HfScIn (space group P4/nmm, no. 129) by PET-OMat-S (machine-learned potential) => c<sub>44</sub> 14.49 GPa, Poisson's ratio (Voigt–Reuss–Hill average) 0.361, polycrystalline longitudinal elastic wave velocity v<sub>l</sub> 3.643 km/s, transverse acoustic velocity v<sub>T</sub> in polycrystalline form 1.701 km/s, θ<sub>D</sub> from the mean sound velocity 198.4 K
LiSnBr3 (space group P21/m), +2.25% shear strain between [100] and [010] by DFT (PBEsol) (remark: without LO-TO splitting) => highest Γ-point phonon frequency 334 cm-1
VSi<sub>2</sub> (space group Fddd, no. 70) by DFT (PBEsol) => resistivity ρ at 300 K 24 μΩ-cm [experimental value: VSi2 (P6222): resistivity 67 μΩ cm]
RbScCdF<sub>6</sub> (space group P312, no. 149) by PET-MAD-S 1.6 (machine-learned potential) => modulus of rigidity (Hill average) 12.25 GPa, Hill-averaged Young's modulus 32.50 GPa, c<sub>11</sub> 62.65 GPa, c<sub>12</sub> 39.18 GPa, c<sub>13</sub> 19.83 GPa, c<sub>33</sub> 30.16 GPa
BaCrF<sub>6</sub> (space group R-3m, no. 166), under 12 GPa pressure by r2SCAN meta-GGA => spin polarization near the Fermi level 100 %, maximum site-projected spin moment 1.754 Bohr magnetons
PdPbBr<sub>6</sub> (space group R-3m, no. 166) by SevenNet-l3i5 (machine-learned potential) => cell volume per atom 36 A^3/atom
Na<sub>2</sub>V<sub>2</sub>Br<sub>5</sub>Cl (space group Amm2, no. 38) by BLYP+U (remark: not the ground state) => magnetic moment 0.6 μB per atom
V<sub>2</sub>S<sub>5</sub> (space group P2<sub>1</sub>/m, no. 11), (001) in-plane biaxial strain of -0.5% by r²SCAN+rVV10 => cell volume per atom 20 A^3/atom
GaAl<sub>3</sub>As<sub>2</sub>PSb (space group Pm, no. 6), (001) in-plane biaxial strain of +1% by DFT (PBEsol) (remark: without LO-TO splitting) => highest Γ-point phonon frequency 401 cm-1
HfSn<sub>4</sub>S<sub>10</sub> (space group C2/m, no. 12) by evGW0@PBEsol => theoretical minimum direct band gap 2.127 eV
VCu (space group P4/mmm) by DFT (PBEsol) => lowest zone-center optical phonon frequency (negative if imaginary) 197.2 cm-1
Al<sub>3</sub>BP<sub>4</sub> (space group R3m, no. 160), with the lattice vectors of Al<sub>3</sub>BAs<sub>4</sub> by r2SCAN meta-GGA => mean nearest-neighbour (NN) spacing 2.299 Å, average P-site bond length (first coordination sphere) 2.373 Å
PbZnS<sub>2</sub> (space group Pmn2<sub>1</sub>, no. 31), under 1 GPa pressure by r2SCAN meta-GGA => cell volume per atom 25 A^3/atom
gamma-GeTe (space group Pnma, no. 62), (001) in-plane biaxial strain of +3% by r²SCAN+rVV10 => E<sub>strained</sub> − E<sub>unstrained</sub> 9.724 meV/atom, average in-plane stress (tensile positive) 1.745 GPa
AuZn (space group P-6m2, no. 187) by PET-OMAD-S (machine-learned potential) => cell volume per atom 18 A^3/atom [experimental value: AuZn (Pm-3m): volume 16.23 Å³/atom (diffraction)]
bismuthinite (Bi<sub>2</sub>S<sub>3</sub>) (space group Pnma, no. 62) by PET-OMAD-S+D3(BJ) (machine-learned potential) => formation energy from the elements -0.5 eV per atom [experimental value: formation enthalpy -143.1 kJ/mol (bismuthinite)]
Li<sub>3</sub>N (space group Pm-3m, no. 221) by SCAN (remark: doubtful: it includes the strain energy of another functional's geometry) => formation energy from the elements -0.4 eV per atom [experimental value: Li3N (P6/mmm): formation enthalpy -165 kJ/mol (298 K)]
InSBr (space group C2/m, no. 12) by r²SCAN+D3(BJ) => formation energy from the elements -1.0 eV per atom
Cu3Sc3SeS5 (space group P31m), on the lattice of Cu3Al3SeS5 by HSE06 hybrid DFT => theoretical band gap 1.0 eV
MnGaSi (space group I4/mmm, no. 139) by HSE06 hybrid DFT => electronic DOS in a window of about ±0.2 eV centered on the Fermi energy 0.207 states/eV per atom, modulus of rigidity (Hill average) 91.92 GPa, Hill-averaged Young's modulus 230.5 GPa, c<sub>11</sub> 295.4 GPa, c<sub>12</sub> 100.9 GPa, c<sub>13</sub> 74.40 GPa
K<sub>3</sub>F<sub>2</sub>Br (space group Immm, no. 71) by SevenNet-0 (machine-learned potential) (remark: without LO-TO splitting) => highest Γ-point phonon frequency 215 cm-1
ZrVW<sub>4</sub> (space group F-43m, no. 216) by r2SCAN meta-GGA => electronic DOS in a window of about ±0.2 eV centered on the Fermi energy 0.565 states/eV per atom, unscreened plasma energy averaged over polarisation directions 4.679 eV, orientationally averaged ρλ figure of merit 12.81 10⁻¹⁶ Ω m²
Ga2At3 (space group I41/amd), +1.5% biaxial strain in the (110) plane by DFT (PBEsol) => lowest zone-center optical phonon frequency (negative if imaginary) -26.09 cm-1
La<sub>2</sub>MnCoSi<sub>6</sub> (space group Amm2, no. 38) by DFT-LDA => electronic DOS in a window of about ±0.4 eV centered on the Fermi energy 0.437 states/eV per atom